* B4 Fe2 Mo1 in Immm, orthorhombic, (001) face, 12.5-Å-thick slab: DFT-PBEsol net magnetic moment μ 0.32 μB/atom
* tricobalt boride in Pnma, orthorhombic: r2SCAN+rVV10 net magnetic moment μ 1.03 μB/atom; vs experiment: saturation moment per atom = 0.84 μB (Fe3C type, bulk magnetic measurements)
* O4 Ru1 Ti1 in Cmmm, orthorhombic, (010) face, 6.7-Å-thick slab: DFT-PBE net magnetic moment μ 0.30 μB/atom
* Mn2 P1 Sb1 Se6, 2D sheet: PW91 net magnetic moment μ 0.80 μB/atom
* Ni1 Pd1 in R-3m, rhombohedral, (10-11) face, 4.6-Å-thick slab: DFT-PBE net magnetic moment μ 0.53 μB/atom
* O8 Ti2 V1 W1 in Cm, monoclinic: DFT-HSE06 net magnetic moment μ 0.22 μB/atom
* fcc cobalt metal, (001) face, 6.9-Å-thick slab: DFT-PBEsol net magnetic moment μ 1.75 μB/atom
* SrCo2P2 in I4/mmm, (101) surface, 10.6 Å film: DFT-PBEsol net magnetic moment μ 0.00 μB/atom
* F8 Fe1 Mg2 Ni1 in Immm, orthorhombic: DFT-PBEsol net magnetic moment μ 0.50 μB/atom
* Fe3 Ni2 in C2/m, monoclinic, (100) face, 5.7-Å-thick slab: DFT-PBEsol net magnetic moment μ 1.90 μB/atom
* molysite (FeCl3) in R-3: rev-vdW-DF2 (remark: not the ground state) net magnetic moment μ 1.25 μB/atom
* Ni in Fm-3m, (001) surface, 6.9 Å film: DFT-PBE net magnetic moment μ 0.68 μB/atom
* MnNiCl2I2 in Cm, sheet, 1 layer: rev-vdW-DF2 net magnetic moment μ 1.15 μB/atom
* Fe1 Ni1 in C2/m, monoclinic, (001) face, 17.0-Å-thick slab: DFT-r2SCAN net magnetic moment μ 1.79 μB/atom
* K1 S2 Ti1 in R-3m, rhombohedral, (11-20) face, 5.5-Å-thick slab: DFT-PBEsol net magnetic moment μ 0.04 μB/atom
* CdNiCl4 in C2/m: PBE+U net magnetic moment μ 0.33 μB/atom
* GeCrTe3 in R-3: WC net magnetic moment μ 0.60 μB/atom; vs experiment: saturation moment per atom = 0.6 μB (layered van der Waals honeycomb, single crystal, 2 K, isothermal magnetization)
* Fe2PtPd in Pmmm, (110) surface, 8.7 Å film: DFT-PBE net magnetic moment μ 1.68 μB/atom
* RuFe2Ni in P4/mmm, (110) surface, 8.4 Å film: LDA (VWN) net magnetic moment μ 1.52 μB/atom
* Co4 Ni1 O8 Pd1 Pt2 in C2/m, monoclinic: HSEsol (remark: doubtful: a missing or small moment may come from starting with too little spin, or none) net magnetic moment μ 0.00 μB/atom
* CoAgAl2 in P4/mmm, (110) surface, 8.0 Å film: DFT (LDA) net magnetic moment μ 0.00 μB/atom
* Bi1 Br2 Cr1 S2 in Pmm2, orthorhombic: DFT-r2SCAN net magnetic moment μ 0.50 μB/atom
* Co1 Fe2 Pd1 in P4/mmm, tetragonal: DFT-r2SCAN net magnetic moment μ 2.07 μB/atom
* Cu3Au-type VPt$_{3}$: DFT-PBE net magnetic moment μ 0.31 μB/atom; vs experiment: saturation moment per atom = 0.025 μB (4.2 K, high-field magnetization to 150 kOe)